First-principles data

AM05 predicts that monoclinic PbZr₃O₇ (P2₁/m) has a calculated energy band gap of 3.10 eV.

HSE predicts that the (100) surface plane of tetragonal BeCu₂Br₄ (I4̄2m) (8.4 Å film) has an average nearest-neighbor distance of 2.245 Å, a z_max − z_min of the slab's atomic positions of 8.483 Å and a shortest interatomic distance of 2.136 Å.

r²SCAN gives orthorhombic NaCuZrTe₃ (Pnma) a volume of 27.8 Å3/atom.

r2SCAN+SOC predicts that the (11-20) surface of TaNbInC (P-6m2) (6.3 Å film) (remark: doubtful: it includes the strain energy of another functional's geometry) has a surface energy of 2.31 J/m².

TASK gives Rh substituting for Hf in HfS3 (P21/m) (1 in 8) a net spin magnetisation per cell of 1.003 Bohr magnetons and a largest on-site spin moment of 0.177 Bohr magnetons.

r2SCAN+rVV10 predicts that the (010) surface of PtNi3Si4 (P21/m) (6.8 Å film) has an average DOS within approximately ±0.2 eV of the Fermi level of 0.408 states/eV per atom.

r²SCAN predicts that Hf3MoC3N (Amm2) has a lattice parameter a of 3.191 Å, a b-axis length of 6.397 Å, a unit-cell parameter c of 9.146 Å, a calculated density of 12.12 g/cc, an average nearest-neighbor distance of 2.220 Å and an average bond length from Mo to its 6 closest atoms of 2.252 Å.

HISS predicts that the (100) surface plane of orthorhombic SrCuO₂ (7.2 Å film) has a calculated energy band gap of 0.00 eV. As measured, bulk SrCuO2 (Cmcm) has a band gap of 1.42 eV (single crystal, 300 K, polarized absorption).

GGA-PBEsol gives cubic RaCaScSbO₆ (F4̄3m) a formation energy of -2.69 eV atom⁻¹.

r2SCAN+rVV10 gives nickel substituting for silver (site 7 of 8) in trigonal AuAg₈In₃ (P3m1) (1 in 32) an average DOS within approximately ±0.4 eV of the Fermi level of 0.282 states/eV per atom.

r2SCAN+rVV10 gives a freestanding sheet of orthorhombic TaMoS₂Se₂ (Pmc2₁) (1 layer) a formation energy of -0.92 eV atom⁻¹.

LDA gives the (010) surface plane of orthorhombic Ga₃NP₂ (Imm2) (10.9 Å film) a valence band maximum below the vacuum level of 5.30 eV.

GGA-PBEsol predicts that Se substituting for Sb in GaAl5As5Sb (P3m1) (1 in 4) (remark: doubtful) has an energy of substitution of -0.79 eV.

HSE predicts that tetragonal Sc₁₀Ge₄N₃ (I4/mmm) has an average DOS within approximately ±0.4 eV of the Fermi level of 0.493 states/eV per atom.

r²SCAN predicts that orthorhombic Nb₂Co₃Ir₃ (Fmmm) has an average DOS within approximately ±0.4 eV of the Fermi level of 0.645 states/eV per atom and an energy of mixing ΔE_mix (reference states: NbIr₃ and NbCo₃, both in space group Pm3̄m) of 9.928 meV atom⁻¹.

r²SCAN gives titanium substituting for chromium (site 2 of 2) in orthorhombic Cr₃C₂ (chrome carbide) (Cmcm) (1 in 18) an average DOS within approximately ±0.4 eV of the Fermi level of 0.722 states/eV per atom.